Calculated properties

Calculations on Na₂Sn₄O₉ (P-3c1) with r2SCAN yield a bulk elastic modulus of 133 GPa. With r2SCAN, we obtain for SmCoGa4 (Cmcm) a bulk elastic modulus of 96 GPa. Calculations on K₄Be₃O₅ (C2/c) with r2SCAN yield a bulk elastic modulus of 52 GPa. With r2SCAN+rVV10, we obtain for Y₅Sn₃ (P6₃/mcm) a bulk elastic modulus of 68 GPa. Calculations on Sr7Mn4O15 (P21/c) with r2SCAN+U+rVV10 yield a bulk elastic modulus of 122 GPa. With r2SCAN, we obtain for Ir₅Ge₇ (I4mm) a bulk elastic modulus of 188 GPa. With r2SCAN, we obtain for Sc₄BSe₃ (Cmmm) a bulk elastic modulus of 91 GPa. Calculations on ordered MgTe₀.₈Se₀.₂ (I-4) with r2SCAN+rVV10 yield a bulk elastic modulus of 41 GPa. Calculations on YNi3Si2 (C2/m) with r2SCAN yield a bulk elastic modulus of 155 GPa. Calculations on TiNbO₄ (Cmmm) with r2SCAN yield a bulk elastic modulus of 228 GPa. Calculations on BiNi7S16 (R-3) with r2SCAN yield a bulk elastic modulus of 86 GPa. Calculations on Cu₈RhB₈C₃₁N₃₂ (P1) with r2SCAN yield a bulk elastic modulus of 55 GPa. With r2SCAN+U, we obtain for Sr₁₁LaFe₆Mo₆O₃₆ (P1) a bulk elastic modulus of 166 GPa. Calculations on Sc₄CoNi₂ (I4/mmm) with r2SCAN yield a bulk elastic modulus of 85 GPa. Calculations on W31In (Fm-3m) with r2SCAN yield a bulk elastic modulus of 310 GPa. With r2SCAN+U, we obtain for wolframite nickel tungstate a bulk elastic modulus of 175 GPa. Experiment gives it a bulk modulus of 137 GPa (monoclinic wolframite, powder, high-pressure synchrotron XRD).